Calculated properties

[r2SCANh] ZnYCsSe3 (No. 63): unit-cell parameter a = 4.156 angstrom, b-axis lattice constant = 16.047 angstrom, c = 10.979 angstrom [observed: a = 4.141, b = 15.815, c = 10.928 Å (153 K, diffraction, on the paper's own axes)]
[r2SCAN0] LiI (No. 225): ΔEf = -1.45 eV per atom [observed: formation enthalpy -270.08 kJ/mol (single crystal, 298.15 K, solution calorimetry)]
[r2SCAN+D3] chalcopyrite ZnGeP2 (I-42d): compression modulus = 88 GPa [observed: bulk modulus 79 GPa (energy-dispersive x-ray diffraction in a diamond anvil cell)]
[r2SCAN+D3] cubic CoSe2 (No. 205): magnetic moment per atom = 0.33 μB/atom
[r2SCAN+rVV10] SrGeO3 (Pm-3m): static dielectric constant ε0 = 19.3 [observed: static permittivity 100 (perovskite, approximate, powder compact, capacitance at 100 kHz, decompressed high-pressure phase, far-IR reflectivity and capacitance)]
[DFT-PBE] defect chalcopyrite Ga2ZnS4: calculated band gap = 2.25 eV
[PBE0] Rb3Sb2Br9 (No. 164): calculated band gap = 3.13 eV [observed: optical gap 2.48 eV]
[DFT-HSE06] Ag2KPS4 (No. 121): ΔEf = -0.58 eV per atom
[r2SCAN+rVV10] Li2GeO3 (No. 36): average volume per atom = 10.4 A^3/atom [observed: volume 10.66 Å³/atom (diffraction)]
[PBE0] MgO: optical dielectric constant = 2.95 [observed: electronic permittivity 2.964 (cubic)]
[optB86b-vdW] hcp Sc: longitudinal sound speed = 5.71 km/s, speed of sound (shear) = 3.28 km/s, ΘD = 376 K [observed: longitudinal speed of sound 5.57 km/s, transverse speed of sound 3.07 km/s (polycrystal, transducer transit time), Debye temperature 360 K (low-temperature value)]
[SCAN] C15 Cr2Nb (No. 227): unit-cell parameter a = 6.896 angstrom [observed: a = 6.99 Å (MgCu2 type)]
[optB86b-vdW] Ba2HgS5 (Pnma): unit-cell parameter a = 12.173 angstrom, b-axis lattice constant = 8.591 angstrom, c = 8.324 angstrom [observed: a = 12.19, b = 8.677, c = 8.371 Å (293 K, diffraction, on the paper's own axes)]
[B3LYP] W3Eu2O12 (No. 15) (remark: of the electrons alone, at long wavelengths): refr. index = 1.93, birefringence δ = 0.0484
[vdW-DF-cx] BaIrO3 (Pm-3m): magnetic moment per atom = 0.00 μB/atom [observed: BaIrO3 (C2/m): net moment 0.006 μB/atom (a weak ferromagnet's, saturated only at 20 T, at 5 K)]
[r2SCANh] zinc-blende CdSe (No. 216): compression modulus = 53 GPa [observed: CdSe (P63mc): bulk modulus 55 GPa]